Task: estimate the LDA result for niobium ruthenium iridium oxide (Nb2RuIrO8) [Imm2].
Answer: net spin moment 0.04 μ_B/atom

Q: What does PBEsol give for intermetallic Mn5Sn6 [Immm] (with the lattice vectors of Mn5Ga6)?
A: The net spin moment is 0.44 μ_B/atom.

Task: estimate the r2SCAN result for KFeO6Cl [P312] (at 5 GPa).
Answer: net spin moment 0.22 μ_B/atom

Q: What does PBEsol give for chromium platinum phosphide (CrPt5P) [P4/mmm] (magnetic moments reversed on every other (001) plane)?
A: The net spin moment is 0.00 μ_B/atom.

Task: estimate the PBEsol result for Pd2NiGa [P4/mmm].
Answer: net spin moment 0.14 μ_B/atom

Task: estimate the HSE06 result for FePSe [Immm] (with the lattice vectors of TiPSe).
Answer: net spin moment 1.00 μ_B/atom

Task: estimate the r2SCAN+rVV10 result for intermetallic Ta2CrFeRu2 [C2/m] (remark: doubtful).
Answer: net spin moment 0.20 μ_B/atom

Task: estimate the PBEsol result for VO2 [I41/a] (on the lattice of NbO2).
Answer: net spin moment 0.33 μ_B/atom

Q: What does MS-PBEl give for W5Mo4Fe [P4/mmm]?
A: The net spin moment is 0.21 μ_B/atom.

Q: What does HSE06 give for gadolinium ruthenium silicide (GdRu2Si2) [I4/mmm]?
A: The net spin moment is 1.44 μ_B/atom.
Experimentally, it has a saturation moment per atom of 1.4 μB (ThCr2Si2-type tetragonal, forced ferromagnetic, single crystal, 5 K, magnetization).

Task: estimate the N12-SX result for tin manganese telluride (Sn2MnTe4) [C2/m] (moments aligned ↑↑↓).
Answer: net spin moment 0.16 μ_B/atom

Q: What does r2SCAN give for L10 FePt [P4/mmm]?
A: The net spin moment is 1.81 μ_B/atom.
When it is measured, the net moment is 1.7 μB/atom.

Task: estimate the PBEsol result for Cs2CuMnI5Cl [Fmm2] (spins parallel).
Answer: net spin moment 0.40 μ_B/atom

Q: What does MS-B86bl give for barium molybdenum fluoride (BaMoF6) [R-3] (strained +3.38% in shear between [11-20] and [0001])?
A: The net spin moment is 0.25 μ_B/atom.

Q: What does optB88-vdW give for hafnium iron antimonide (HfFeSb) [P63mc]?
A: The net spin moment is 0.31 μ_B/atom.

Task: estimate the r2SCAN result for intermetallic U2RhIn8 [P4/mmm] (remark: not the ground state).
Answer: net spin moment 0.51 μ_B/atom

Task: estimate the MS0 result for intermetallic Ni9InSn2 [P4/mmm].
Answer: net spin moment 0.28 μ_B/atom

Task: estimate the LDA result for intermetallic Mn2CoIn [F-43m] ((001) biaxial strain, ε = +2.4%) (remark: doubtful).
Answer: net spin moment 0.48 μ_B/atom
Experiment gives unstrained Mn2CoIn (F-43m) a saturation moment per atom of 0.475 μB (polycrystal, 5 K, SQUID).

Task: estimate the PBEsol result for Fe5Co2Ni [Cmm2] (-2% uniaxial strain along [100]).
Answer: net spin moment 2.00 μ_B/atom

Task: estimate the PBEsol result for intermetallic Mn2Pd8Ga [C2/m] (remark: not the ground state).
Answer: net spin moment 0.83 μ_B/atom

Task: estimate the PBEsol result for intermetallic PtPd3Fe4 [I4/mmm] (FM spin arrangement).
Answer: net spin moment 1.61 μ_B/atom

Q: What does PBEsol give for intermetallic NbW2Co4 [I4mm]?
A: The net spin moment is 0.52 μ_B/atom.

Q: What does LDA+U give for rubidium iron fluoride (Rb2FeF5) [P4/mmm] (ε_[001] = +3%, uniaxial)?
A: The net spin moment is 0.00 μ_B/atom.

Task: estimate the r2SCAN result for Ti2MnIr2PdMg2 [P-4m2].
Answer: net spin moment 0.37 μ_B/atom

Q: What does GAM give for intermetallic Co2NiSn [P4/mmm]?
A: The net spin moment is 0.82 μ_B/atom.

Task: estimate the r2SCAN result for HFeOSe [Pm] ((010) biaxial strain, ε = -2%).
Answer: net spin moment 0.06 μ_B/atom

Task: estimate the r2SCAN+rVV10 result for intermetallic Mn2Ir4GaAl [P4/mmm].
Answer: net spin moment 1.02 μ_B/atom

Task: estimate the vdW-DF-cx result for intermetallic YCo3 [R-3m].
Answer: net spin moment 0.81 μ_B/atom
In the lab, YCo3 (R-3m) shows a net moment of 0.45 μB/atom (by vibrating-sample magnetometry, on a powder).

Q: What does r2SCAN give for U2OsC2 [I4/mmm]?
A: The net spin moment is 0.39 μ_B/atom.

Q: What does vdW-DF-cx give for Fe3CoSi4 [R3]?
A: The net spin moment is 0.20 μ_B/atom.

Q: What does revTPSS give for MnFe2Al4 [R-3m] (remark: not the ground state)?
A: The net spin moment is 0.76 μ_B/atom.

Q: What does HSE06 give for brownmillerite Sr2Fe2O5 [Pbcm] (ε = +1.6% along [010], all other strain components zero)?
A: The net spin moment is 1.11 μ_B/atom.